How well do first-principles methods describe C6H14O2S2 (P-1)?

Volume. Calculations give 8.86 Å³/atom with r²SCAN+rVV10. Experiment gives 9.92 Å³/atom (293 K, diffraction).